Calculated properties

Within r2SCAN+D4, AlPO4 (space group I-4) (+1% biaxial strain in the (001) plane) is found to have a theoretical min. direct gap of 6.450 eV.
SnGeSeTe (space group Pmn21) was studied in GW (G₀W₀@PBE), where its theoretical electronic band gap equals 0.4 eV.
Within revTPSS, tetragonal WSe$_3$ (space group P4/ncc, No. 130) (remark: doubtful: it includes the strain energy of another functional's geometry) is found to have a ΔH$_f$ of 0.0 eV atom⁻¹.
Measurements on Sr2IrO4 (I41/acd) find an optical gap of 0.3 eV (298 K, approximate value, optical conductivity). tetragonal Sr$_2$IrO$_4$ (space group I4/mmm, No. 139) was studied in vdW-DF-cx, where its theoretical electronic band gap equals 0.0 eV.
As measured, unstrained ScNi5 (P6/mmm) has a volume of 12.34 Å³/atom (diffraction). ScNi5 (space group P6/mmm) (+2.4% biaxial strain in the (10-10) plane) was studied in DFT (PBE), where its average volume per atom equals 13 Å^3/atom.
Within DFT (LDA), trigonal ordered Sn$_{0.25}$Ge$_{0.75}$ (space group P3m1, No. 156) (+0.5% uniaxial strain parallel to [0001]) is found to have an average volume per atom of 25 Å^3/atom.
Within PET-OMat-S+D3(BJ) (machine-learned potential), trigonal ordered GaTe$_{0.75}$Se$_{0.25}$ (space group P3m1, No. 156) (+2% uniaxial strain parallel to [0001]) is found to have an average volume per atom of 29 Å^3/atom.
ZrCl4 (space group P2/c) was studied in DFT (PBE), where its theoretical electronic band gap equals 3.6 eV.
Within DFT (r2SCAN), orthorhombic ordered InP$_{0.75}$Sb$_{0.25}$ (space group Amm2, No. 38) is found to have a ΔH$_f$ of -0.3 eV atom⁻¹.
rhombohedral LiAuTaCl$_6$ (space group R3, No. 146) (under an applied pressure of 1.5 GPa) was studied in rev-vdW-DF2, where its density of electronic states g(E) within roughly 0.2 eV on either side of the Fermi level equals 0.634 states/eV per atom.
hexagonal LaNi$_2$Si$_3$ (space group P6/mmm, No. 191) (biaxial ε$_∥$ = +1.6%, (0001) plane) was studied in DFT (PBEsol), where its density of electronic states g(E) within roughly 0.2 eV on either side of the Fermi level equals 0.473 states/eV per atom, its strain-induced change in total energy equals 5.487 meV/atom and its average in-plane stress (tensile positive) equals 3.702 GPa.
Within DFT (PBEsol), GePtF6 (space group R-3m) is found to have a ΔH$_f$ of -1.5 eV atom⁻¹.
Experimentally, unstrained PbFCl (P4/nmm) has an optical gap of 4.59 eV (single crystal, transmission edge). Within DFT (LDA), matlockite (PbFCl) (space group P4/nmm, No. 129) (biaxial ε$_∥$ = -0.75%, (001) plane) is found to have a theoretical electronic band gap of 3.2 eV.
trigonal Pb$_3$Zn$_3$TeS$_2$Se$_3$ (space group P31m, No. 157) was studied in PET-OMat-S (machine-learned potential), where its ΔH$_f$ equals -0.5 eV atom⁻¹.
tetragonal Mn$_5$CdS (space group P4/mmm, No. 123) was studied in MACE-MPA-0 (machine-learned potential), where its elastic tensor component C$_{44}$ equals 33.84 GPa and its highest Gamma-point phonon wavenumber of the calculated cell equals 247.0 cm-1.
Within DFT (LDA), SnGe (space group P63mc) (remark: doubtful: it includes the strain energy of another functional's geometry) is found to have a structural energy difference relative to the P3m1 form of -37.87 meV/atom.